## LaNiGe2Sn (space group I4mm)
hybrid DFT (HSE06) results
DOS near EF (about ±0.2 eV): 0.209 states/eV per atom

## BaCd2P2 (space group P-3m1)
DSH results
calculated Eg (direct): 1.372 eV
measured: band gap = 1.46 eV (powder, photoluminescence)

## trigonal MoPt2Au2 (space group No. 164), [1-100] axis strained uniaxially by -1%
DFT (r2SCAN) results
unit cell dimension a: 2.795 angstrom
cell parameter along the c axis: 11.89 angstrom
volumetric mass density: 18.02 g/cc
average nearest-neighbor distance: 2.752 angstrom
minimum distance from Au to its nearest neighbors: 2.795 angstrom
longest Au bond length in the first coordination shell: 3.043 angstrom

## tetragonal NbAu (space group No. 129)
optB88-vdW results
average volume per atom: 18 Å³ per atom

## tetragonal Y4AgZn (space group No. 123)
DFT (LDA) results
DOS near EF (about ±0.2 eV): 1.377 states/eV per atom

## NiAs-type CrSe
MACE-MPA-0 (machine-learned potential) results
remark: not the ground state; without LO-TO splitting
highest Γ-point phonon frequency: 183 1/cm

## monoclinic Ba3SSe2 (space group No. 15)
DFT (r2SCAN) results
hole effective mass (harmonic mean over directions): 0.566 m0

## tetragonal HfPtPdCu (space group No. 119)
hybrid DFT (HSE06) results
calculated energy gap: 0.0 eV

## orthorhombic Cu2ZnSiS2Se2 (space group No. 42)
SevenNet-l3i5 (machine-learned potential) results
min. optical phonon freq. at Γ (imag. as negative): 61.27 1/cm

## orthorhombic GaAlNP (space group No. 26), at 3 gigapascals
hybrid DFT (HSE06) results
calculated Eg (direct): 1.269 eV

## rhombohedral Ba2NF (space group No. 166), +1.6% (0001) biaxial strain
optB88-vdW results
energy difference ΔE with respect to the unstrained lattice: 3.186 meV atom⁻¹
direction-averaged in-plane stress σip (positive for tension): 1.482 GPa

## hexagonal Sc4SbGaN2 (space group No. 187)
hybrid DFT (HSE06) results
average volume per atom: 16 Å³ per atom

## hexagonal NaGeSb (space group No. 186), +2% (0001) biaxial strain
DFT-PBEsol results
calculated energy gap: 0.0 eV

## monoclinic Cd2ZnO3 (space group No. 9)
LMBJ results
electron effective mass: 0.29 m0

## rhombohedral NiSe (space group No. 166)
PBEsol+DMFT results
long-time d-shell moment in the paramagnet (maximum over sites): 0.099 μ_B
largest instantaneous d-electron local moment: 1.070 μ_B
quasiparticle mass renormalization: 1.346

## tetragonal Cu4As (space group No. 87), [110] axis strained uniaxially by +2.4%
DFT (r2SCAN) results
calculated energy gap: 0.0 eV